Computed values

Formula	expt.	Method	Crystallographic density Dx [g cm⁻³]	Mean NN distance [Å]	Unit-cell edge length a [Å]	Unit-cell parameter b [Å]	Unit-cell parameter c [Å]	Interaxial angle β in the conventional cell [°]
M'-LuO4Ta	a = 5.237, b = 5.424, c = 5.058 Å (M'-type fergusonite, P2/a, ceramic, P2/a setting, powder XRD, on the paper's own axes); LuO4Ta (phase not stated): density = 9.75 g/cm³	DFT (r2SCAN)	9.718	1.972	5.068	5.422	5.252	96.15